First-principles data

Task: estimate the DFT (r2SCAN) result for LiNi(SeO₄)₂ in P1̄, no. 2.
Answer: maximum atomic magnetic moment μ_max 0.91 μB, saturation magnetization 0.00 T and E(lowest non-FM order) − E(FM) -1 meV per magnetic atom

Q: What does DFT (r2SCAN) give for silica (SiO₂) in I4̄m2, no. 119?
A: The calculated minimum direct band gap is 6.57 eV.
In the lab, SiO2 (P42/mnm) shows an optical gap of 8.75 eV (single crystal, 290 K, optical absorption threshold).

Q: What does r²SCAN+U give for Mn₃F₈ in C2/m, no. 12?
A: The maximum atomic magnetic moment μ_max is 4.18 μB and the saturation magnetization is 0.00 T.

Task: estimate the r²SCAN+rVV10 result for magnesium tetrachloroaluminate (MgAl₂Cl₈) in C2/c, no. 15.
Answer: heat of formation -1.94 eV per atom

Q: What does r²SCAN+D4 give for (POCl3)2(Cl2) in P-1?
A: The V/N is 26.2 Å^3/atom.

Q: What does hybrid DFT (HSE06) give for cubic sodium antimonate in Fd3̄m, no. 227?
A: The calculated minimum direct band gap is 3.69 eV.
In the lab, NaSbO3 (ilmenite, R-3) shows a band gap of 3.6 eV.

Task: estimate the r²SCAN+D4 result for C₆H₈S₃ in C2, no. 5.
Answer: V/N 12.0 Å^3/atom

Task: estimate the DD-RSH-CAM result for lithium metaborate (LiBO₂) in Pna2₁, no. 33.
Answer: calculated energy gap 12.46 eV
When LiBO2 (P21/c) is measured, the optical gap is 7.56 eV (vacuum-UV transmission cutoff).

Q: What does DFT (r2SCAN) give for CoNiPt2 in P4/mmm?
A: The mass per unit volume is 15.84 g/cm³, the formation energy ΔE_cp relative to the most competing phases is -4 meV/atom, the cohesive energy per atom is 5.33 eV per atom and the N(E_F) is 0.72 per eV per atom.

Task: estimate the rev-vdW-DF2 result for Pb₃Bi₂Te₆ in R3̄m, no. 166.
Answer: V/N 34.5 Å^3/atom

Task: estimate the DFT (r2SCAN) result for RbMnCrS₂ in I4̄m2, no. 119.
Answer: maximum atomic magnetic moment μ_max 4.40 μB and saturation magnetization 0.95 T

Task: estimate the DFT (r2SCAN) result for SrFe₂P₂ in I4/mmm, no. 139.
Answer: K_0 62 GPa

Task: estimate the DFT (r2SCAN) result for AlVBO₄ in Pnma, no. 62.
Answer: mass per unit volume 4.24 g/cm³, formation energy ΔE_cp relative to the most competing phases 50 meV/atom and cohesive energy per atom 6.45 eV per atom

Q: What does r²SCAN+rVV10 give for Bi₂AcO₄Cl in P4/mmm, no. 123 (remark: without LO-TO splitting)?
A: The highest Γ-point phonon frequency is 510 cm⁻¹.

Task: estimate the r²SCAN+U result for Ca₂CoFeO₆ in P2₁/c, no. 14.
Answer: mass per unit volume 4.55 g/cm³, formation energy ΔE_cp relative to the most competing phases 52 meV/atom and N(E_F) 0.01 per eV per atom

Q: What does PBEsol, on the structure from r²SCAN, of the electrons alone, at long wavelengths give for ordered Na₀.₄Li₀.₆N₃ in C2/m, no. 12?
A: The index of refraction (GGA-PBEsol) is 1.637 and the PBEsol birefringence is 0.497.

Q: What does DFT (r2SCAN) give for PtGeS in Pmn2₁, no. 31?
A: The net magnetization is 0.00 μB per atom.

Q: What does DFT-PBE give for PrIrSi3 in I4mm?
A: The mass per unit volume is 7.67 g/cm³ and the N(E_F) is 0.31 per eV per atom.

Q: What does the Hubbard-I limit (on PBEsol, with multiplets scaled as the lanthanides' are) give for ordered UAs₀.₅P₀.₅ in R3̄m, no. 166?
A: The valency of the f-element ion within the Hubbard-I approximation is 4 and the VB → f electron transfer energy in the Hubbard-I limit is 0.1 eV.

Task: estimate the DFT (r2SCAN) result for Pd₂AgGa in Immm, no. 71.
Answer: net magnetization 0.00 μB per atom

Q: What does r²SCAN+U give for LiNiTaO4 in Imma?
A: The net magnetization is 0.00 μB per atom.

Task: estimate the r²SCAN+D4 result for Bi₃AuSe₂ in P3̄m1, no. 164.
Answer: net magnetization 0.00 μB per atom

Q: What does hybrid DFT (HSE06) give for RbSrBr3 in Cmcm?
A: The calculated minimum direct band gap is 5.66 eV.

Task: estimate the DFT-PBE result for zirconium silicate (ZrSiO₄) in I4₁/amd, no. 141.
Answer: heat of formation -3.12 eV per atom
As measured, it has a formation enthalpy of -2024 kJ/mol, or -3.496 eV/atom (298 K, NIST-JANAF thermochemical tables).